| compound | symmetry | case | lab value | method | remark | result |
|---|---|---|---|---|---|---|
| AlAs4In6P3 | R3m | under 3 GPa | - | r2SCAN | - | a-axis lattice constant 3.849 angstrom; c-axis lattice parameter 67.34 angstrom; calculated density 6.391 g/cm3; ⟨dNN⟩ 2.715 angstrom; d_min(As–first shell) 2.772 angstrom; d_max from As to its first coordination shell 2.812 angstrom |
| C18H16Cl2N4Pd | P-1 | under 0.5 GPa | C18H16Cl2N4Pd (P-1): a = 7.166, b = 7.916, c = 9.529 Å (293 K, X-ray diffraction, on the paper's own axes) | HSE06+D3 | - | a-axis lattice constant 7.001 angstrom; unit-cell edge length b 7.710 angstrom; c-axis lattice parameter 9.433 angstrom; calculated density 1.845 g/cm3; ⟨dNN⟩ 1.201 angstrom; d_min(Cl–first shell) 2.296 angstrom |
| Cu2SnBi | P-3m1 | P-3m1 order with 50% unlike pairs | - | r2SCAN | - | a-axis lattice constant 4.255 angstrom; c-axis lattice parameter 10.22 angstrom; calculated density 9.425 g/cm3; ⟨dNN⟩ 2.637 angstrom |
| Co2Ge2Ni | P4/mbm | under 5 GPa | - | r2SCAN | - | a-axis lattice constant 6.607 angstrom; c-axis lattice parameter 2.668 angstrom; calculated density 9.178 g/cm3; ⟨dNN⟩ 2.346 angstrom |
| AgCuIn2Te4 | I-4 | - | - | r2SCAN | - | a-axis lattice constant 6.353 angstrom; c-axis lattice parameter 12.73 angstrom; calculated density 5.890 g/cm3; ⟨dNN⟩ 2.674 angstrom |
| Al5Ni3Pt2 | P2/m | uniaxially strained by -2.4% along [001] | - | r2SCAN | - | a-axis lattice constant 6.489 angstrom; unit-cell edge length b 3.070 angstrom; c-axis lattice parameter 6.412 angstrom; calculated density 9.115 g/cm3; ⟨dNN⟩ 2.516 angstrom; d_min(Pt–first shell) 2.586 angstrom |
| AgCu3V6 | Amm2 | biaxial ε∥ = -1%, (100) plane | - | r2SCAN | - | a-axis lattice constant 4.335 angstrom; unit-cell edge length b 4.258 angstrom; c-axis lattice parameter 14.08 angstrom; calculated density 7.720 g/cm3; ⟨dNN⟩ 2.526 angstrom; d_min(Ag–first shell) 2.529 angstrom |
| CoIrZr | Imma | biaxial ε∥ = -1.5%, (010) plane | - | r2SCAN | - | a-axis lattice constant 4.837 angstrom; unit-cell edge length b 5.292 angstrom; c-axis lattice parameter 6.946 angstrom; calculated density 12.79 g/cm3; ⟨dNN⟩ 2.580 angstrom; d_min(Co–first shell) 2.419 angstrom |
| Ag4Sc5Zn | P4/mmm | uniaxially strained by -3% along [110] | - | r2SCAN | - | a-axis lattice constant 3.329 angstrom; c-axis lattice parameter 17.53 angstrom; calculated density 6.172 g/cm3; ⟨dNN⟩ 2.896 angstrom; d_min(Zn–first shell) 2.846 angstrom; d_max from Zn to its first coordination shell 2.904 angstrom |
| PtRu9 | P-6m2 | under 5 GPa | - | r2SCAN | - | a-axis lattice constant 2.701 angstrom; c-axis lattice parameter 21.42 angstrom; calculated density 13.55 g/cm3; ⟨dNN⟩ 2.620 angstrom; d_min(Pt–first shell) 2.701 angstrom; d_max from Pt to its first coordination shell 2.760 angstrom |
| AlB2-type B2Zr | - | - | a = 3.17, c = 3.53 Å, density 6.17 g/cm³ (298 K) | r2SCAN | - | a-axis lattice constant 3.167 angstrom; c-axis lattice parameter 3.552 angstrom; calculated density 6.073 g/cm3; ⟨dNN⟩ 2.069 angstrom; d_min(B–first shell) 1.828 angstrom; d_max from B to its first coordination shell 1.828 angstrom |
| K2NbCl2Br4 | C2/m | at 1 GPa | - | r2SCAN | - | a-axis lattice constant 12.01 angstrom; unit-cell edge length b 7.308 angstrom; c-axis lattice parameter 7.439 angstrom; calculated density 3.618 g/cm3; ⟨dNN⟩ 2.649 angstrom; d_min(K–first shell) 3.192 angstrom |
| Co7Rh2Ru3 | P3m1 | - | - | r2SCAN | - | a-axis lattice constant 2.620 angstrom; c-axis lattice parameter 24.66 angstrom; calculated density 10.44 g/cm3; ⟨dNN⟩ 2.522 angstrom |
| AlBiO3 | C2/m | biaxial ε∥ = -1%, (001) plane | unstrained AlBiO3 (perovskite, R3c): density 8.201 g/cm³ (from unit-cell volume) | r2SCAN | - | a-axis lattice constant 9.566 angstrom; unit-cell edge length b 3.830 angstrom; c-axis lattice parameter 6.660 angstrom; calculated density 7.839 g/cm3; ⟨dNN⟩ 1.942 angstrom; d_min(Al–first shell) 1.895 angstrom |
| GeIn4Sc5 | P4/mmm | biaxial ε∥ = -1.5%, (110) plane | - | r2SCAN | - | a-axis lattice constant 3.204 angstrom; c-axis lattice parameter 20.70 angstrom; calculated density 5.914 g/cm3; ⟨dNN⟩ 3.018 angstrom; d_min(Ge–first shell) 2.863 angstrom; d_max from Ge to its first coordination shell 3.204 angstrom |
| Li2O3Re | R-3c | - | a = 4.971, c = 14.788 Å (neutron powder diffraction) | PBEsol | not the ground state | a-axis lattice constant 4.915 angstrom; c-axis lattice parameter 14.90 angstrom; calculated density 7.931 g/cm3; ⟨dNN⟩ 2.034 angstrom |
| InNiTi6 | Pm-3 | under 1.5 GPa | - | r2SCAN | - | a-axis lattice constant 5.056 angstrom; calculated density 5.920 g/cm3; ⟨dNN⟩ 2.508 angstrom; average Ni-site bond length (12 nearest neighbors) 2.798 angstrom |
| Au2NiPd3 | P4/mmm | magnetic ordering: ferromagnetic | - | PBEsol | - | a-axis lattice constant 2.797 angstrom; c-axis lattice parameter 11.25 angstrom; calculated density 14.56 g/cm3; ⟨dNN⟩ 2.673 angstrom |
| F5Nb | P4/n | under 4.5 GPa | F5Nb (monoclinic, C2/m) at ambient pressure: density 3.54 g/cm³ (calculated from X-ray cell) | HSE06+D3 | - | a-axis lattice constant 5.947 angstrom; c-axis lattice parameter 4.123 angstrom; calculated density 4.280 g/cm3; ⟨dNN⟩ 1.853 angstrom; d_min(F–first shell) 1.848 angstrom; d_max from F to its first coordination shell 1.878 angstrom |
| Ba2OsP2 | I4/mmm | at 3 GPa | - | r2SCAN | - | a-axis lattice constant 4.515 angstrom; c-axis lattice parameter 14.22 angstrom; calculated density 6.037 g/cm3; ⟨dNN⟩ 2.586 angstrom; d_min(Os–first shell) 2.198 angstrom; d_max from Os to its first coordination shell 2.198 angstrom |
| PtSe6Sn2 | C2/m | biaxial ε∥ = -1%, (001) plane | - | r²SCAN+rVV10 | - | a-axis lattice constant 13.59 angstrom; unit-cell edge length b 3.761 angstrom; c-axis lattice parameter 8.888 angstrom; calculated density 6.818 g/cm3; ⟨dNN⟩ 2.598 angstrom; d_min(Sn–first shell) 2.689 angstrom |
| ordered Ga0.5Al1.5BN3 | P3m1 | under 5 GPa | - | r2SCAN | - | a-axis lattice constant 2.936 angstrom; c-axis lattice parameter 14.36 angstrom; calculated density 3.970 g/cm3; ⟨dNN⟩ 1.715 angstrom; d_min(N–first shell) 1.508 angstrom; d_max from N to its first coordination shell 1.932 angstrom |
| ordered K0.5Li0.5NbS3 | R3 | - | - | r2SCAN | - | a-axis lattice constant 6.216 angstrom; c-axis lattice parameter 23.24 angstrom; calculated density 2.718 g/cm3; ⟨dNN⟩ 2.443 angstrom; d_min(K–first shell) 3.229 angstrom; d_max from K to its first coordination shell 3.241 angstrom |
| V2NiAl2B2 | Cmmm | -3% biaxial strain in the (001) plane | - | r2SCAN | - | a-axis lattice constant 2.869 angstrom; unit-cell edge length b 16.16 angstrom; c-axis lattice parameter 3.088 angstrom; calculated density 5.479 g/cm3; ⟨dNN⟩ 2.120 angstrom; d_min(V–first shell) 2.212 angstrom |
| Ir2Sc4Zn | R-3m | - | - | r2SCAN | - | a-axis lattice constant 4.586 angstrom; c-axis lattice parameter 21.98 angstrom; calculated density 7.834 g/cm3; ⟨dNN⟩ 2.742 angstrom; d_min(Sc–first shell) 2.716 angstrom; d_max from Sc to its first coordination shell 3.375 angstrom |
| NaLiB2C2 | P-6m2 | - | - | r2SCAN | - | a-axis lattice constant 2.774 angstrom; c-axis lattice parameter 30.60 angstrom; calculated density 2.461 g/cm3; ⟨dNN⟩ 1.899 angstrom; d_min(Li–first shell) 2.365 angstrom; d_max from Li to its first coordination shell 2.371 angstrom |
| CrNiW | Imma | biaxial ε∥ = +1%, (010) plane | - | r2SCAN | - | a-axis lattice constant 4.613 angstrom; unit-cell edge length b 4.714 angstrom; c-axis lattice parameter 6.895 angstrom; calculated density 13.05 g/cm3; ⟨dNN⟩ 2.468 angstrom; d_min(Cr–first shell) 2.307 angstrom |
| Pt4S | P-421c | at 10 GPa | - | r2SCAN | - | a-axis lattice constant 5.140 angstrom; c-axis lattice parameter 5.550 angstrom; calculated density 18.40 g/cm3; ⟨dNN⟩ 2.328 angstrom; d_min(S–first shell) 2.328 angstrom; d_max from S to its first coordination shell 2.534 angstrom |
| CSnY2 | P6_3/mmc | uniaxially strained by -3.6% along [11-20] | - | r2SCAN | - | a-axis lattice constant 3.630 angstrom; c-axis lattice parameter 15.81 angstrom; calculated density 5.814 g/cm3; ⟨dNN⟩ 2.671 angstrom; d_min(Sn–first shell) 3.327 angstrom; d_max from Sn to its first coordination shell 3.630 angstrom |
| Fe2O9RuSr3 | P-3m1 | biaxial ε∥ = +1%, (11-20) plane | - | r2SCAN | - | a-axis lattice constant 5.532 angstrom; c-axis lattice parameter 6.819 angstrom; calculated density 5.738 g/cm3; ⟨dNN⟩ 2.102 angstrom; d_min(Sr–first shell) 2.733 angstrom; d_max from Sr to its first coordination shell 2.802 angstrom |
| Ti3Cr3CN5 | P3m1 | - | - | r2SCAN | - | a-axis lattice constant 2.993 angstrom; c-axis lattice parameter 14.56 angstrom; calculated density 5.612 g/cm3; ⟨dNN⟩ 2.080 angstrom |
| LaIrPd | Imma | - | - | r2SCAN | - | a-axis lattice constant 5.437 angstrom; unit-cell edge length b 5.473 angstrom; c-axis lattice parameter 7.797 angstrom; calculated density 12.53 g/cm3; ⟨dNN⟩ 2.885 angstrom; d_min(La–first shell) 3.199 angstrom |